First-principles data

## TaNb₃N₄O₄ (Cm, No. 8)
r2SCAN meta-GGA results
volume: 13 Å³ per atom

## Mo₃S₃Se₂Te (Cm, No. 8), ε_biax = +0.75% in the (001) plane
MACE-MPA-0+D3(BJ) (machine-learned potential) results
volume: 20 Å³ per atom

## Ge₂SnTe₂S₂ (Cm, No. 8)
DFT (PBEsol) results
volume: 25 Å³ per atom

## Nb₂Mo₂CN₂ (Imm2, No. 44)
vdW-DF2 results
volume: 12 Å³ per atom

## TiPtSi (F-43m)
DFT (PBEsol) results
volume: 17 Å³ per atom

## AgRhSe₂ (R-3m, No. 166)
SCAN results
volume: 19 Å³ per atom

## TaV₂Pd₂ (Fmmm, No. 69)
BEEF-vdW results
volume: 15 Å³ per atom

## GdCuO₂ (P6₃/mmc, No. 194), under 3 GPa pressure
PET-OMat-S (machine-learned potential) results
volume: 16 Å³ per atom

## SrTiF5 (C2/c), at 6 GPa
r2SCAN meta-GGA results
volume: 13 Å³ per atom

## La₂TiTe (R-3m, No. 166)
HSE06 hybrid DFT results
remark: not the ground state; doubtful
volume: 34 Å³ per atom

## Ta4Ge3P (C2)
DFT (PBEsol) results
volume: 17 Å³ per atom

## VMoN (Imma, No. 74)
DFT-LDA results
volume: 11 Å³ per atom

## Ba₂NiGe (Cm, No. 8)
DFT (PBEsol) results
volume: 34 Å³ per atom

## Al3BN4 (R3m)
MACE-MPA-0 (machine-learned potential) results
volume: 10 Å³ per atom

## Co₄P₄SeS₃ (R3, No. 146)
r2SCAN meta-GGA results
volume: 14 Å³ per atom

## CsPbTlCl6 (P312), +2% biaxial strain in the (11-20) plane
MACE-MPA-0 (machine-learned potential) results
volume: 42 Å³ per atom

## HfSn3S3Se5 (P3m1)
rVV10 results
volume: 26 Å³ per atom

## Sn2SeS (Pm)
rVV10 results
volume: 27 Å³ per atom

## Cu₂InGaTe₄ (I-4, No. 82)
MACE-MPA-0 (machine-learned potential) results
volume: 30 Å³ per atom

## Ta₃AlC₂ MAX phase, +1.5% [0001] uniaxial strain
PET-OMAD-S (machine-learned potential) results
volume: 13 Å³ per atom
experiment: unstrained Ta3AlC2 (P63/mmc): volume = 13.18 Å³/atom (293 K, diffraction)

## CsVSSe2 (P-1)
N12 results
volume: 29 Å³ per atom

## Co3PtN (Pm-3m), -1% biaxial strain in the (001) plane
r2SCAN meta-GGA results
volume: 11 Å³ per atom

## LaY₄Cu (P4/mmm, No. 123)
HSE06 hybrid DFT results
volume: 30 Å³ per atom

## CdSe (I4/m, No. 87)
r2SCAN meta-GGA results
volume: 34 Å³ per atom
experiment: CdSe (P63mc): volume = 28.05 Å³/atom (diffraction)